First-principles data

## Ru₂Ga₃ (No. 139)
SevenNet-l3i5 (machine-learned potential) results
volume: 14 Å³/atom

## LiInS₂ (lithium indium sulfide) (No. 31)
PET-OMAD-S (machine-learned potential) results
volume: 23 Å³/atom
lab value: LiInS2 (Pna21): volume = 22.43 Å³/atom (diffraction)

## TaAu₃ (No. 187)
DFT-r2SCAN results
volume: 18 Å³/atom

## K₃Rh₃TeSe₅ (No. 8)
DFT-PBEsol results
volume: 23 Å³/atom

## CuPb₂As₃ (No. 9)
DFT-PBEsol results
volume: 27 Å³/atom

## L21 TaNi₂Ga
DFT-PBEsol results
volume: 13 Å³/atom
lab value: volume = 13.05 Å³/atom (diffraction)

## RbSnInBr6 (P312)
DFT-r2SCAN results
volume: 39 Å³/atom

## zinc-blende InP (F-43m), -2% biaxial strain in the (110) plane
DFT-PBEsol results
volume: 25 Å³/atom
lab value: unstrained InP (F-43m): volume = 25.03 Å³/atom (diffraction)

## BaSrO4 (Cmmm), -1% biaxial strain in the (100) plane
MACE-MPA-0 (machine-learned potential) results
volume: 16 Å³/atom

## BaSrSn2N4 (I-4)
DFT-PBEsol results
volume: 17 Å³/atom

## HfPtSe₃Te (No. 156)
HSE06+D3(BJ) results
volume: 23 Å³/atom

## AgHg₂AlTe₄ (No. 121)
r²SCAN+rVV10 results
volume: 32 Å³/atom

## TiGeO4 (I-4m2), -2% biaxial strain in the (001) plane
DFT-HSE06 results
volume: 11 Å³/atom

## BaSr₄N₂Te₂ (No. 12)
PBEsol+D3 results
remark: doubtful: it relaxed to a cell whose proportions differ from the given one's by over 8%
volume: 29 Å³/atom

## Ir₃Ru (No. 123)
vdW-DF-C09 results
volume: 14 Å³/atom

## LaAlH₆ (No. 225)
PBEsol+SOC results
volume: 16 Å³/atom